DFT results

Within r²SCAN, Zn3PtPdNa [C222_1, no. 20] is found to have a crystal density of 7.81 g cm⁻³, an energy above the lowest-energy combination of other phases of 40 meV/atom, an energy of cohesion of 2.97 eV/atom and a N(EF) of 0.31 per eV per atom. Within r2SCAN+U, CoAsO4 [Imma, no. 74] is found to have a crystal density of 5.11 g cm⁻³. CrLiRbO4 [P31c, no. 159] was studied in r2SCAN+rVV10, where its ΔHf equals -2.18 eV/atom. Within HSE, TiLuRbO4 [P4/nmm, no. 129] is found to have an average volume per atom of 14.2 Å^3/atom. Within r²SCAN, perovskite SrHfS3 [Pnma] is found to have a crystal density of 5.17 g cm⁻³, an energy above the lowest-energy combination of other phases of 7 meV/atom and an energy of cohesion of 5.49 eV/atom. Within r2SCAN+rVV10, TiRb2O3 [Cmcm, no. 63] is found to have a ΔHf of -2.68 eV/atom. Within r²SCAN, Sn3PtBa [I4mm, no. 107] is found to have a crystal density of 8.42 g cm⁻³, an energy above the lowest-energy combination of other phases of -74 meV/atom, an energy of cohesion of 4.23 eV/atom and a N(EF) of 0.34 per eV per atom. Mn2NBr [R-3m, no. 166] was studied in r²SCAN, where its average volume per atom equals 15.0 Å^3/atom. Within r2SCAN+rVV10, PdNa2Te [P-3m1, no. 164] is found to have a ΔHf of -0.61 eV/atom. ScMnO2F [Cc, no. 9] was studied in BEEF-vdW, where its theoretical band gap equals 2.36 eV. FeC2N2 [P-31m, no. 162] was studied in r²SCAN, where its average volume per atom equals 12.8 Å^3/atom. When Sr3(BO3)P (P63/mmc) is measured, the volume is 19.02 Å³/atom (diffraction). Within GGA-PBE, Sr3(BO3)P [P63/mmc] is found to have an average volume per atom of 19.4 Å^3/atom.